| Formula | Space group | System | Method | Remark | Result | measured |
|---|---|---|---|---|---|---|
| ordered Al0.5Ga0.5N | P3m1 | - | HSEsol | - | theoretical widest DOS gap near the Fermi level E_F 3.988 eV; theoretical energy gap between occupied and unoccupied states 3.988 eV | - |
| ordered Hf0.5Ti0.5O2 | Pc | neutral hafnium antisite on the titanium site (HfTi), calculated in a cell of 24 atoms | PBEsol | - | theoretical widest DOS gap near the Fermi level E_F 3.194 eV; theoretical energy gap between occupied and unoccupied states 3.194 eV | Hf0.5Ti0.5O2 (orthorhombic, Pbcn): optical gap = 3.42 eV (film, as deposited, indirect allowed transition, XPS Hf:Ti 0.48:0.52, optical absorption) |
| Cd1 Mg1 O3 Zn1 | P3m1 | - | PBEsol+D3(BJ) | - | theoretical widest DOS gap near the Fermi level E_F 0.911 eV; theoretical energy gap between occupied and unoccupied states 0.911 eV | - |
| LiBO2 | I-42d | neutral H interstitial, 32-atom cell | PBEsol | - | theoretical widest DOS gap near the Fermi level E_F 2.523 eV; theoretical energy gap between occupied and unoccupied states 1.675 eV | undoped LiBO2 (P21/c): optical gap = 7.56 eV (vacuum-UV transmission cutoff) |
| Al4GeO8 | C2/m | - | PBE | - | theoretical widest DOS gap near the Fermi level E_F 3.855 eV; theoretical energy gap between occupied and unoccupied states 3.855 eV | - |
| wurtzite cadmium(II) sulfide | - | neutral sulfur vacancy (VS), calculated in a cell of 36 atoms | HSE06@PBE | - | theoretical widest DOS gap near the Fermi level E_F 2.715 eV; theoretical energy gap between occupied and unoccupied states 2.715 eV | undoped CdS (wurtzite, P63mc): band gap = 2.41 eV (direct) |
| Cd2HgTe3 | Pm | - | HSE06@PBE | - | theoretical widest DOS gap near the Fermi level E_F 0.786 eV; theoretical energy gap between occupied and unoccupied states 0.786 eV | - |
| defect chalcopyrite cadmium thiogallate | I-4 | bromine-on-sulfur substitution (BrS), 1-in-20 replacement | PBEsol | - | theoretical widest DOS gap near the Fermi level E_F 2.010 eV; theoretical energy gap between occupied and unoccupied states 0.000 eV | undoped CdGa2S4 (I-4): band gap = 3.44 eV (single crystal, photoelectric measurements) |
| ordered Sn0.25Si0.75O2 | C2/m | germanium-on-silicon substitution (GeSi) (site 1 of 2), 1-in-9 replacement | HSE06@PBE | - | theoretical widest DOS gap near the Fermi level E_F 4.675 eV; theoretical energy gap between occupied and unoccupied states 4.675 eV | - |
| ordered Mg0.4Zn0.6O | Cm | aluminum-on-zinc substitution (AlZn) (site 3 of 3), 1-in-9 replacement | PBEsol | doubtful: it relaxed to a cell whose proportions differ from the given one's by over 8% | theoretical widest DOS gap near the Fermi level E_F 1.180 eV; theoretical energy gap between occupied and unoccupied states 0.000 eV | Mg0.4Zn0.6O (alloy, wurtzite, P63mc): optical gap = 4.35 eV (film, 298 K, direct-gap plot, excitonic edge, barrier layer, optical transmittance) |
| La2Ti2SiO9 | C2/m | - | PBEsol0 | - | theoretical widest DOS gap near the Fermi level E_F 4.921 eV; theoretical energy gap between occupied and unoccupied states 4.921 eV | - |
| ordered Mg0.5Zn0.5O | Pm | lithium-on-zinc substitution (LiZn) (site 1 of 3), 1-in-6 replacement | PBE | - | theoretical widest DOS gap near the Fermi level E_F 2.616 eV; theoretical energy gap between occupied and unoccupied states 0.000 eV | Mg0.5Zn0.5O (alloy): band gap = 4.5 eV (film) |
| K2TaNbO6 | P4/mmm | - | r2SCAN | - | theoretical widest DOS gap near the Fermi level E_F 1.999 eV; theoretical energy gap between occupied and unoccupied states 1.999 eV | KTa0.5Nb0.5O3 (alloy): band gap = 3.6 eV |
| NaH2AlCO5 | Imma | neutral fluorine at an interstitial site (F_i), calculated in a cell of 40 atoms | PBEsol | - | theoretical widest DOS gap near the Fermi level E_F 5.240 eV; theoretical energy gap between occupied and unoccupied states 0.000 eV | - |
| ordered PbS0.5Se0.5 | R-3m | neutral selenium antisite on the sulfur site (SeS), calculated in a cell of 28 atoms | HSE06@PBE | - | theoretical widest DOS gap near the Fermi level E_F 0.744 eV; theoretical energy gap between occupied and unoccupied states 0.744 eV | undoped PbS0.5Se0.5 (alloy, Fm-3m): band gap = 0.33 eV (300 K) |
| ordered Si0.5Ge2.5N4 | Pm | neutral nitrogen vacancy (VN) (site 1 of 8), calculated in a cell of 28 atoms | PBE | doubtful: the moment doesn't fit the electron count, so bands are partly filled on this k-mesh | theoretical widest DOS gap near the Fermi level E_F 1.222 eV; theoretical energy gap between occupied and unoccupied states 0.000 eV | - |
| MgHgTe2 | R3m | - | r2SCAN | - | theoretical widest DOS gap near the Fermi level E_F 0.599 eV; theoretical energy gap between occupied and unoccupied states 0.599 eV | - |
| Hf1 O8 Sn3 | C222 | - | HSE06@PBE | - | theoretical widest DOS gap near the Fermi level E_F 4.232 eV; theoretical energy gap between occupied and unoccupied states 4.232 eV | - |
| C1 O4 Si1 | C222_1 | boron-on-carbon substitution (BC), 1-in-4 replacement | LDA | - | theoretical widest DOS gap near the Fermi level E_F 7.070 eV; theoretical energy gap between occupied and unoccupied states 0.000 eV | - |
| Bi4 Ca1 Cd1 O12 | Pm | neutral oxygen vacancy (VO) (site 6 of 8), calculated in a cell of 36 atoms | HSEsol | - | theoretical widest DOS gap near the Fermi level E_F 1.067 eV; theoretical energy gap between occupied and unoccupied states 1.067 eV | - |
| potassium gold(III) chloride | P2_1/c | - | HSE06@PBE | doubtful | theoretical widest DOS gap near the Fermi level E_F 2.819 eV | - |
| As1 Bi1 Li2 O6 | R3 | - | mBJ | doubtful | theoretical widest DOS gap near the Fermi level E_F 2.674 eV | - |
| ordered Ga0.5Al0.5As | P3m1 | germanium-on-aluminum substitution (GeAl) (site 2 of 3), x_Ge = 8.33% | HSEsol | - | theoretical widest DOS gap near the Fermi level E_F 0.351 eV; theoretical energy gap between occupied and unoccupied states 0.000 eV | - |
| In2NP | P3m1 | - | HSE06 | - | theoretical widest DOS gap near the Fermi level E_F 0.318 eV; theoretical energy gap between occupied and unoccupied states 0.318 eV | - |
| monoclinic sodium hydroxide | - | - | PBEsol | - | theoretical widest DOS gap near the Fermi level E_F 2.995 eV; theoretical energy gap between occupied and unoccupied states 2.995 eV | - |
| ordered Hf0.75Zr0.25O2 | P-42m | scandium-on-hafnium substitution (ScHf) (site 2 of 2), 1-in-6 replacement | LDA | - | theoretical widest DOS gap near the Fermi level E_F 4.235 eV; theoretical energy gap between occupied and unoccupied states 0.000 eV | - |
| Al1 As3 In2 | Cm | - | mBJ | - | theoretical widest DOS gap near the Fermi level E_F 0.972 eV; theoretical energy gap between occupied and unoccupied states 0.972 eV | - |
| rutile magnesium fluoride | - | neutral fluorine vacancy (VF), -1.6% biaxial strain in the (001) plane, 24-atom supercell | PBE | - | theoretical widest DOS gap near the Fermi level E_F 4.745 eV; theoretical energy gap between occupied and unoccupied states 0.553 eV | undoped MgF2 (P42/mnm): band gap = 12.2 eV |
| rhombohedral cadmium metastannate | - | neutral tin vacancy (VSn), calculated in a cell of 30 atoms | HSE06@PBE | doubtful | theoretical widest DOS gap near the Fermi level E_F 0.346 eV | undoped CdSnO3 (ilmenite, R-3): band gap = 3.07 eV |
| Cd3 Mg3 S4 Se2 | Cm | neutral cadmium antisite on the magnesium site (CdMg) (next to 5 S and 1 Se), calculated in a cell of 36 atoms | HSE06@PBE | - | theoretical widest DOS gap near the Fermi level E_F 1.329 eV; theoretical energy gap between occupied and unoccupied states 1.329 eV | - |
| orthorhombic germanium monoselenide | - | neutral germanium vacancy (VGe), calculated in a cell of 32 atoms | rVV10 | - | theoretical widest DOS gap near the Fermi level E_F 0.879 eV; theoretical energy gap between occupied and unoccupied states 0.000 eV | undoped GeSe (orthorhombic, Pnma): band gap = 1.1 eV (indirect) |
| ordered Mg0.75Cd0.25O | P4/mmm | aluminum-on-magnesium substitution (AlMg) (site 2 of 2), (001)-oriented, in-plane biaxial strain of -2%, 1 of 12 sites doped | PBEsol | - | theoretical widest DOS gap near the Fermi level E_F 0.800 eV; theoretical energy gap between occupied and unoccupied states 0.000 eV | - |